Calculated properties

Crystal	Space group	Method	Shear modulus (Hill average) [GPa]	Young's modulus (Hill average) [GPa]	Elastic constant C11 [GPa]	Elastic constant C12 [GPa]	Elastic constant C44 [GPa]	Poisson's ratio (Hill average)	measured
Pd	Fm-3m	SevenNet-l3i5 (machine-learned potential)	53.12	144.0	204.0	147.3	80.80	0.355	shear modulus = 43 GPa (polycrystal), Young's modulus = 121 GPa, C11 = 227.1 GPa (single crystal, 300 K), C12 = 176.04 GPa (fcc, single crystal, 300 K, adiabatic), C44 = 71.7 GPa (single crystal, 300 K, adiabatic), Poisson's ratio = 0.39 (polycrystal, 295 K)